Calculations on MoTaS₃Te (P3m1, No. 156) with rev-vdW-DF2 yield a cell volume per atom of 20 Å³/atom.
With PBEsol, we obtain for LaKNBr (R3m, No. 160) a cell volume per atom of 25 Å³/atom.
Calculations on indium aluminum phosphide (In₄AlP₅) (R3m, No. 160) with GFN1-xTB (tight binding) yield a cell volume per atom of 25 Å³/atom.
Calculations on Au4In3Sn (Pmm2) (-2.4% uniaxial strain along [001]) with CHGNet 0.3.0 (machine-learned potential) (remark: doubtful: it relaxed to a cell whose proportions differ from the given one's by over 8%) yield a cell volume per atom of 22 Å³/atom.
With PBE+D3(BJ), we obtain for Bi₂SnSb₂Te₇ (P3̄m1, No. 164) a cell volume per atom of 32 Å³/atom.
Calculations on the Ac-Zn-Sn compound Ac₂ZnSn (Fm3̄m, No. 225) (-1% (001) biaxial strain) with PBEsol yield a cell volume per atom of 31 Å³/atom.
With SevenNet-0 (machine-learned potential), we obtain for VTaTi₂ZrN₅ (Imm2, No. 44) (uniaxial strain ε = -1.5% along [001]) a cell volume per atom of 10 Å³/atom.
With PET-OMat-S (machine-learned potential), we obtain for lead palladium cobalt oxide (PbPdCo₂O₄) (P2/m, No. 10) (uniaxial strain ε = -0.75% along [010]) a cell volume per atom of 12 Å³/atom.
Calculations on GaNbC2 (P63mc) (-1.5% biaxial strain in the (11-20) plane) with WC yield a cell volume per atom of 13 Å³/atom.
With MACE-MPA-0 (machine-learned potential), we obtain for HgZnSSe (R3m, No. 160) (uniaxial strain ε = +1% along [112̄0]) a cell volume per atom of 25 Å³/atom.
With PBE, we obtain for FeB-type TiSi a cell volume per atom of 15 Å³/atom.
Calculations on spinel In₂ZnO₄ with PBE yield a cell volume per atom of 13 Å³/atom.
With r²SCAN, we obtain for yttrium selenide (Y₄Se₃) (R3̄m, No. 166) a cell volume per atom of 26 Å³/atom.
With PET-MAD-S 1.6 (machine-learned potential), we obtain for barium tungsten sulfide (Ba₃WS₆) (Fm3̄m, No. 225) (at a pressure of 6 GPa) a cell volume per atom of 26 Å³/atom.
With PBEsol, we obtain for strontium hafnium zirconium oxide (Sr₂HfZrO₆) (P4/mmm, No. 123) (at a pressure of 2.5 GPa) a cell volume per atom of 14 Å³/atom.
With PET-OMAD-S (machine-learned potential), we obtain for Sn₂Ge₂Se₃Te (P4/mmm, No. 123) (at a pressure of 2 GPa) a cell volume per atom of 24 Å³/atom.
Calculations on hafnium zirconium chromium fluoride (HfZr₂CrF₁₂) (R3̄m, No. 166) (+1.2% (0001) biaxial strain) with PBEsol yield a cell volume per atom of 18 Å³/atom.
In experiments on SnO2 (P42/mnm), the volume is 11.92 Å³/atom (diffraction). With PBE, we obtain for rutile SnO₂ (P4₂/mnm, No. 136) (Pnnm starting model) a cell volume per atom of 13 Å³/atom.
Experimentally, ZrSi (Cmcm) has a volume of 17.49 Å³/atom (diffraction). Calculations on ZrSi (Cmmm) with PBE yield a cell volume per atom of 18 Å³/atom.
With MACE-MPA-0 (machine-learned potential), we obtain for VGeSi (Fdd2, No. 43) a cell volume per atom of 14 Å³/atom.
Calculations on InSn (P63/mmc) with PBE yield a cell volume per atom of 30 Å³/atom.
With PBE, we obtain for scandium zinc aluminum oxide (ScZnAlO₄) (R3m, No. 160) (+2% (0001) biaxial strain) a cell volume per atom of 11 Å³/atom.
With PBE, we obtain for the Ti-Ga-Pb compound Ti₆GaPb (P6̄m2, No. 187) (at a pressure of 8 GPa) a cell volume per atom of 16 Å³/atom.
Calculations on indium gallium nitride (InGa₂N₃) (P6₃mc, No. 186) (uniaxial strain ε = +1% along [112̄0]) with PET-OMat-S (machine-learned potential) yield a cell volume per atom of 13 Å³/atom.